Calculated properties

According to DFT-LDA, SnClI (Pnma) has a calculated smallest direct gap of 2.294 eV.
According to HSE, ilmenite-type ZnSiO3 (R-3) (+2% biaxial strain in the (10-10) plane, other dimensions held) has a calculated smallest direct gap of 5.583 eV, a total energy per atom referenced to zero strain of 9.527 meV/atom and a ⟨σ∥⟩ (tension positive) of 8.354 GPa.
At the SevenNet-l3i5 (machine-learned potential) level, RuCsRb2F6 (Fm-3m) (remark: without LO-TO splitting) shows a top zone-centre optical mode of 519 cm⁻¹.
At the DFT-LDA level, H3Te2 (P1) (remark: doubtful: it includes the strain energy of another functional's geometry) shows a formation energy of 0.2 eV per atom.
According to GGA-PBEsol, Pt5Mn3 (P2/m) ((001) in-plane biaxial strain of +1%) has a first-shell Mn bond distance (max.) of 2.785 Å and a lattice strain perpendicular to the (001) planes of -0.702 %.
Experiment gives CuGaO2 (Pna21) a volume of 11.90 Å³/atom (293 K, diffraction). At the r²SCAN level, wurtzite-derived β-copper gallium oxide shows a mean atomic volume of 12 A^3/atom.
According to GGA-PBEsol, Cr3WTa4N4 (Amm2) has a bulk modulus K of 329 GPa.
In the lab, Ru2LaSi2 (I4/mmm) shows a band gap of 0 eV (ThCr2Si2 type, a metal, no gap). According to PBEsol+U+SOC, Ru2LaSi2 (I4/mmm) has a calculated electronic band gap of 0.0 eV.
At the HSE12 level, Ag2SrSiO3Se (P1) shows a calculated electronic band gap of 2.5 eV.
At the revTPSS level, AlBN2 (Pmm2) (P = 2 GPa) shows a calculated electronic band gap of 2.7 eV.
At the GGA-PBEsol level, Mg2SnZnO4 (P2/m) shows a calculated electronic band gap of 0.6 eV.
According to SevenNet-l3i5 (machine-learned potential), Sn2Ag6Sr (P4/mmm) (remark: doubtful: it relaxed to a cell whose proportions differ from the given one's by over 8%; without LO-TO splitting) has a top zone-centre optical mode of 137 cm⁻¹.